[GFN1-xTB (tight binding)] Ti4GeC3 (P-43m) (remark: without LO-TO splitting): highest Γ-point phonon frequency = 582 cm⁻¹
[LDA] Pb2TiMnO6 (P4/mmm, tetragonal): total magnetic moment per atom = 0.30 μB per atom
[PBE] CrNbVN3 (P-62m): formation energy per atom = -0.89 eV atom⁻¹
[PBE] SrCoTeO2 (P4/mmm, tetragonal): computed energy band gap = 0.00 eV
[LDA (VWN)] TlGaSSe, two-dimensional (2D) nanosheet: computed direct gap Eg,dir = 0.352 eV
[LDA] GeC (P63/mmc, hexagonal): mean atomic volume = 17.2 Å³ per atom
[PBE] CsHg4As3 (P4/mmm, tetragonal): formation energy per atom = 0.01 eV atom⁻¹
[revTPSS] BVSi2 (R3m, rhombohedral), at 4 GPa: mean density of states in a window of roughly ±0.2 eV centred on EF = 0.441 states/eV per atom, ⟨vF⟩ = 4.756 10⁵ m/s
[PBEsol] NaAlSi (P4/nmm, tetragonal): mean atomic volume = 20.6 Å³ per atom; vs experimental value: volume 21.03 Å³/atom (diffraction)
[PW91] famatinite-type Cu3AsSe4: computed energy band gap = 0.00 eV; vs experimental value: band gap 0.88 eV (298 K)
[PBE] Ag5CuSn2 (Pmm2, orthorhombic): a = 4.791 Å, lattice parameter b = 5.927 Å, c-axis length = 5.264 Å, density = 9.336 g cm⁻³, mean nearest-neighbor separation = 2.920 Å
[PBE] zinc-blende AlP (F-43m, cubic), -1.6% biaxial strain in the (111) plane: mean atomic volume = 20.4 Å³ per atom
[SevenNet-0 (machine-learned potential)] cubic perovskite ScLaO3: modulus of rigidity (Hill average) = 85.48 GPa, VRH Young's modulus = 218.0 GPa, c11 = 313.9 GPa, c12 = 85.61 GPa, c44 = 70.34 GPa, polycrystalline Poisson's ratio ν (Hill average) = 0.275
[PBEsol] LaGa2 (P6/mmm, hexagonal), +1.5% biaxial strain in the (0001) plane (remark: doubtful): softest optical mode frequency at q = 0 (negative if unstable) = 45.96 cm⁻¹
[GFN1-xTB (tight binding)] WSSe (R3m, rhombohedral): c33 = 82.17 GPa, c44 = 21.98 GPa, polycrystalline Poisson's ratio ν (Hill average) = 0.202
[PBE] ZrGeSi2O8 (R3m, rhombohedral): mean atomic volume = 21.4 Å³ per atom
[PBE] PtCu2Al (R-3m): product of resistivity and electron mean free path in the ab plane = 6.988 10⁻¹⁶ Ω m², out-of-plane (c-axis) ρλ product = 19.03 10⁻¹⁶ Ω m²
[PBE] Mn3Se2 (P4mm, tetragonal) (remark: doubtful): mean atomic volume = 17.6 Å³ per atom
[HSE06@PBE] BiSbS3 (C2, monoclinic), +2% biaxial strain in the (001) plane: computed energy band gap = 1.46 eV
[AM05] RuIrSi4 (P4/mmm, tetragonal): formation energy per atom = -0.44 eV atom⁻¹
[r²SCAN+D3(BJ)] Al4P3As (R3m, rhombohedral), +2.25% shear strain between [1-100] and [0001]: directional harmonic mean hole mass ⟨1/mh*⟩⁻¹ = 0.365 m₀, E(ε) − E(0) = 1.483 meV per atom, shear stress = 1.020 GPa
[optB88-vdW] zinc-blende SnGe (remark: doubtful): mean density of states in a window of roughly ±0.2 eV centred on EF = 0.073 states/eV per atom
[PBE] InGaAlN3 (Imm2, orthorhombic): formation energy per atom = -0.56 eV atom⁻¹
[LDA] Fe2P-type BaCl2: computed energy band gap = 4.20 eV
[r2SCAN] 4H-SiC, started as P63mc (form 2): density = 3.225 g cm⁻³, mean nearest-neighbor separation = 1.884 Å, a = 3.077 Å, c-axis length = 10.07 Å, closest interatomic contact involving silicon = 1.883 Å; vs experimental value: density 3.2 g/cm³ (4H), a = 3.08 Å (4H, may contain about 1 at% Al, X-ray diffraction)
[PBEsol] IrCo2Al (Immm, orthorhombic), -0.5% uniaxial strain along [100]: a = 2.818 Å, lattice parameter b = 4.105 Å, c-axis length = 8.343 Å, density = 11.60 g cm⁻³, mean nearest-neighbor separation = 2.466 Å, shortest Al–neighbor distance in the first coordination shell = 2.459 Å
[HSE06@PBE] HgZnSn2O6 (R3, rhombohedral), +2.4% biaxial strain in the (0001) plane, other dimensions held: computed direct gap Eg,dir = 1.819 eV
[PBE] CaCu3Sn4O12 (Im-3, cubic): density = 6.346 g cm⁻³, mean nearest-neighbor separation = 2.052 Å, a = 7.774 Å, average nearest-neighbor distance at the 6-coordinate Sn site = 2.089 Å
[PBEsol] GeSiO4 (C2/m, monoclinic), at 6 GPa: longest O–neighbour distance in the first coordination sphere = 1.905 Å, volume change = -2.216 %
[PBE+D3(BJ)] PVS2Se2 (P3m1, trigonal): density = 4.577 g cm⁻³, mean nearest-neighbor separation = 2.415 Å, a = 3.199 Å, c-axis length = 12.45 Å, average nearest-neighbor distance at the 6-coordinate P site = 2.480 Å
[PBEsol] tausonite (SrTiO3): bulk modulus K = 185 GPa; vs experimental value: bulk modulus 176 GPa (tausonite, powder, isothermal, static compression)
[LDA] VCo3Si8 (Cmmm) (remark: doubtful: it includes the strain energy of another functional's geometry): formation energy per atom = -0.39 eV atom⁻¹